First-principles data

formula  symmetry  case  method  result  experimental value
Nb2TiVO8  Pmmm  -1.5% biaxial strain in the (001) plane  DFT-PBEsol  lattice constant a 2.908 Å; lattice constant b 6.540 Å; lattice constant c 6.746 Å; density 5.341 g/cm³; mean distance to the nearest neighbour 1.956 Å; shortest distance from Ti to its first shell of neighbours 1.948 Å  -
MnFeCo3Ni3  P4mm  -  DFT-PBE  lattice constant a 3.548 Å; lattice constant c 7.126 Å; density 8.584 g/cm³; mean distance to the nearest neighbour 2.492 Å  -
Eu2Ag5Al5  Pmmm  -  PBE+U  lattice constant a 4.475 Å; lattice constant b 5.543 Å; lattice constant c 9.928 Å  -
MnAu2  I4/mmm  +0.8% biaxial strain in the (001) plane  DFT-PBEsol  lattice constant a 3.366 Å; lattice constant c 8.562 Å; density 15.37 g/cm³; mean distance to the nearest neighbour 2.752 Å; shortest distance from Au to its first shell of neighbours 2.752 Å; longest distance from Au to its first shell of neighbours 2.899 Å  unstrained MnAu2 (body-centred tetragonal, I4/mmm): density = 15.33 g/cm³ (powder, Debye-Scherrer X-ray diffraction); unstrained MnAu2 (MoSi2 type, I4/mmm): a = 3.37, c = 8.78 Å
Sr2TiSnO6  I4/m  -  DFT-PBE  lattice constant a 5.650 Å; lattice constant c 8.105 Å; density 5.620 g/cm³; mean distance to the nearest neighbour 2.117 Å  -
Y3Sc3FeSb2  Amm2  +1% uniaxial strain along [010]  DFT-r2SCAN  lattice constant a 4.059 Å; lattice constant b 13.77 Å; lattice constant c 7.910 Å; density 5.265 g/cm³; mean distance to the nearest neighbour 2.884 Å; shortest distance from Fe to its first shell of neighbours 2.647 Å  -
CsAgO  I4/mmm  -  DFT-r2SCAN  lattice constant a 10.27 Å; lattice constant c 6.203 Å; density 5.218 g/cm³; mean distance to the nearest neighbour 2.365 Å  a = 10.243, c = 6.168 Å; CsAgO (KAgO type, I-4): density = 5.1 g/cm³ (directly measured density)
TaVO5  P2_1/m  -  DFT-PBEsol  lattice constant a 3.896 Å; lattice constant b 3.717 Å; lattice constant c 12.38 Å; density 5.778 g/cm³; mean distance to the nearest neighbour 1.802 Å; β of the conventional cell 90.06 °  -
K2Hf2O5  Pnna  -2.25% biaxial strain in the (001) plane  DFT-PBEsol  lattice constant a 5.651 Å; lattice constant b 10.40 Å; lattice constant c 8.866 Å; density 6.565 g/cm³; mean distance to the nearest neighbour 2.127 Å; shortest distance from K to its first shell of neighbours 2.499 Å  -
LiGdO2  Pnma  -  PBE+U  lattice constant a 11.45 Å; lattice constant b 3.459 Å; lattice constant c 5.355 Å  a = 11.34, b = 3.448, c = 5.326 Å (diffraction, on the paper's own axes)
brookite TiO2  Pbca  +0.8% biaxial strain in the (010) plane  DFT-PBEsol  lattice constant a 5.167 Å; lattice constant b 9.091 Å; lattice constant c 5.487 Å; density 4.117 g/cm³; mean distance to the nearest neighbour 1.881 Å; shortest distance from O to its first shell of neighbours 1.863 Å  TiO2 (oP24, Pbca): a = 9.19 Å (on the paper's own axes); unstrained TiO2 (brookite, Pbca): density = 4.123 g/cm³ (from unit cell)
W3MoS6Se2  Imm2  -1% biaxial strain in the (010) plane  PBE+D3(BJ)  lattice constant a 3.152 Å; lattice constant b 24.75 Å; lattice constant c 5.453 Å; density 7.788 g/cm³; mean distance to the nearest neighbour 2.420 Å; shortest distance from S to its first shell of neighbours 2.394 Å  -
Au3CuSn4  P2/m  -1.5% uniaxial strain along [001]  DFT-r2SCAN  lattice constant a 5.469 Å; lattice constant b 4.363 Å; lattice constant c 7.330 Å; density 10.72 g/cm³; mean distance to the nearest neighbour 2.745 Å; shortest distance from Au to its first shell of neighbours 2.735 Å  -
zinc-blende SiSn  -  -1% uniaxial strain along [111]  DFT-PBE  lattice constant a 6.056 Å; density 4.391 g/cm³; mean distance to the nearest neighbour 2.613 Å; shortest distance from Si to its first shell of neighbours 2.613 Å; longest distance from Si to its first shell of neighbours 2.625 Å; mean transverse strain 0.181 %  -
HfMoN2  Pnnm  -1% uniaxial strain along [010]  DFT-PBEsol  lattice constant a 5.039 Å; lattice constant b 5.678 Å; lattice constant c 2.979 Å; density 11.79 g/cm³; mean distance to the nearest neighbour 2.211 Å; shortest distance from N to its first shell of neighbours 2.210 Å  -
DyRe2Fe10  Immm  -  DFT-PBE  lattice constant a 4.687 Å; lattice constant b 8.444 Å; lattice constant c 8.609 Å  -
Se  P3_121  +1.2% biaxial strain in the (0001) plane  PBE+D3(BJ)  lattice constant a 4.091 Å; lattice constant c 5.100 Å; density 5.323 g/cm³; mean distance to the nearest neighbour 2.439 Å; shortest distance from Se to its first shell of neighbours 2.439 Å; longest distance from Se to its first shell of neighbours 2.439 Å  unstrained Se (gray (metallic), hexagonal, P3121): density = 4.81 g/cm³ (293 K); unstrained Se (γ, hexagonal, P3121): a = 4.36 Å
WSTe  -  atomically thin sheet  DFT-PBE  lattice constant a 3.368 Å; mean distance to the nearest neighbour 2.539 Å; height between the outermost atoms 3.394 Å  -
InGa3Se3S  P3m1  -  r²SCAN+D3(BJ)  lattice constant a 3.770 Å; lattice constant c 16.19 Å; density 4.942 g/cm³; mean distance to the nearest neighbour 2.468 Å; shortest distance from In to its first shell of neighbours 2.589 Å; longest distance from In to its first shell of neighbours 2.611 Å  -
Co5Ge2Si3  P4/mmm  -0.5% biaxial strain in the (001) plane  DFT-PBE  lattice constant a 2.777 Å; lattice constant c 14.87 Å; density 7.593 g/cm³; mean distance to the nearest neighbour 2.422 Å; shortest distance from Ge to its first shell of neighbours 2.526 Å; longest distance from Ge to its first shell of neighbours 3.180 Å  -
SiGe3O8  C2  -0.8% biaxial strain in the (010) plane  DFT-PBE  lattice constant a 7.127 Å; lattice constant b 7.203 Å; lattice constant c 7.132 Å; density 3.392 g/cm³; mean distance to the nearest neighbour 1.708 Å; shortest distance from Si to its first shell of neighbours 1.633 Å  -
Ta3VO10  Pm  +3% biaxial strain in the (001) plane  DFT-r2SCAN  lattice constant a 4.010 Å; lattice constant b 3.904 Å; lattice constant c 12.43 Å; density 6.434 g/cm³; mean distance to the nearest neighbour 1.841 Å; shortest distance from O to its first shell of neighbours 1.596 Å  -
TaNbO5  Pm  -0.75% uniaxial strain along [100]  DFT-PBE  lattice constant a 3.837 Å; lattice constant b 3.883 Å; lattice constant c 6.862 Å; density 5.970 g/cm³; mean distance to the nearest neighbour 1.933 Å; shortest distance from O to its first shell of neighbours 1.877 Å  -
LiAuF6  R-3  -0.8% biaxial strain in the (0001) plane  DFT-PBEsol  lattice constant a 5.030 Å; lattice constant c 13.72 Å; density 5.265 g/cm³; mean distance to the nearest neighbour 1.927 Å; shortest distance from F to its first shell of neighbours 1.911 Å; longest distance from F to its first shell of neighbours 2.041 Å  unstrained LiAuF6 (R-3): a = 4.995, c = 13.704 Å